DFT results

According to r2SCAN, Ta3B2 (space group P4/mbm) has a density of states within about 0.2 eV of the Fermi level of 0.238 states/eV per atom. According to HSE06, NbV2Si (space group Ama2) ((100) biaxial strain, ε = +0.5%) has a calculated band gap of 0.0 eV. According to rev-vdW-DF2, N3Cl (space group Cmc21) (at 1 GPa) has a calculated band gap of 1.9 eV. According to PBEsol, ZrTi2W (space group P4/mmm) has a reflectance at 589 nm of 59.31 %, an extinction coefficient at 589 nm of 3.672, a refractive index at 193 nm of 0.853 and an extinction coefficient at 193 nm of 2.316. According to rev-vdW-DF2, Sb3S4 (space group R-3m) has a density of states within about 0.2 eV of the Fermi level of 0.387 states/eV per atom. According to PBEsol, Mn4Fe2GaSn (space group Pmmm) has a longitudinal speed of sound in a polycrystal of 5.301 km/s, a transverse speed of sound in a polycrystal of 2.637 km/s and an elastic Debye temperature of 380.2 K. At the r2SCAN+rVV10 level, C13H6Cl2N3O2 (space group P21/c) ((001) biaxial strain, ε = -4.5%) shows a volume of 11 Å³ per atom. In experiments on unstrained C13H6Cl2N3O2 (P21/c), the volume is 12.42 Å³/atom (293 K, diffraction). At the SevenNet-0 (machine-learned potential) level, TaRhCoPt (space group Pmmm) (uniaxial [001] strain of +0.5%) shows a volume of 14 Å³ per atom. According to PET-OMat-S (machine-learned potential), Cd3Zn4SSe6 (space group Cm) (remark: without LO-TO splitting) has a highest zone-center phonon of 266 cm⁻¹. At the r2SCAN level, FeCoNi3 (space group R3m) (at 4 GPa) shows a lattice constant a of 2.461 Å, a lattice constant c of 30.37 Å, a density of 9.095 g/cm³, a mean distance to the nearest neighbour of 2.457 Å, a shortest distance from Ni to its first shell of neighbours of 2.450 Å and a longest distance from Ni to its first shell of neighbours of 2.493 Å. According to PBEsol, Heusler MnCo2Si (space group Fm-3m) (-2% biaxial strain in the (111) plane) has a lattice constant a of 5.511 Å, a density of 7.978 g/cm³, a mean distance to the nearest neighbour of 2.367 Å, a shortest distance from Mn to its first shell of neighbours of 2.372 Å, a longest distance from Mn to its first shell of neighbours of 2.430 Å and a strain normal to the (111) plane of 1.341 %. When unstrained MnCo2Si (Fm-3m) is measured, a = 5.654 Å (bulk). According to BLYP, CsAgCdS2 (space group I-4m2) has a formation energy of -0.8 eV per atom. At the rVV10 level, C2H3P5O2 (space group P212121) (remark: without LO-TO splitting) shows a highest zone-center phonon of 3110 cm⁻¹. According to LDA, Cu3TaS3Te (space group R3m) has a formation energy of -0.6 eV per atom. According to r2SCAN, hexagonal tungsten carbide (space group P-6m2) (uniaxial [1-100] strain of +1.2%) has a mean transverse strain of -0.251 %. According to DD-RSH-CAM, WSe2 (space group P-6m2) (+5.4% shear strain between [11-20] and [1-100]) has a calculated band gap of 1.6 eV. Measurements on unstrained WSe2 (2H) find a band gap of 1.2 eV (indirect, bulk). At the PBEsol+DMFT level, Ir3Ni (space group R-3m) shows a largest lasting moment of a d shell in the paramagnet of 0.165 μB, a largest instantaneous moment of a d shell of 1.040 μB and a mass enhancement of the quasiparticles of 1.234. At the HSE06 level, In2AlNAs2 (space group P-3m1) shows a density of states within about 0.2 eV of the Fermi level of 0.257 states/eV per atom. According to r2SCAN, beta-silver gallium oxide has a volume of 14 Å³ per atom. Experimentally, AgGaO2 (Pna21) has a volume of 13.59 Å³/atom (293 K, diffraction). At the r2SCAN level, Mg2SiSe4 (space group Fd-3m) shows an electron effective mass of 0.12 electron masses. According to r2SCAN+D3(BJ), C26H16O2 (space group P21/c) (pressure: 0.5 GPa) has a hole mass (harmonic mean over directions) of 1.704 m_e. According to HSE06@PBE, ordered GaTe0.25Se0.75 (space group P63mc) (uniaxial [1-100] strain of +1%) has a calculated smallest direct gap of 0.987 eV. According to PBEsol, ordered AgBS1.5Se0.5 (space group C2) (C2 chemical order, 54% hetero-pairs) (remark: doubtful: a label or description may not fit the structure that was computed) has an energy relative to the C2 order with 46% unlike pairs of 0.011 meV/atom. At the PET-OMat-S (machine-learned potential) level, Ti2NbMoC3 (space group Cm) (remark: without LO-TO splitting) shows a highest zone-center phonon of 689 cm⁻¹.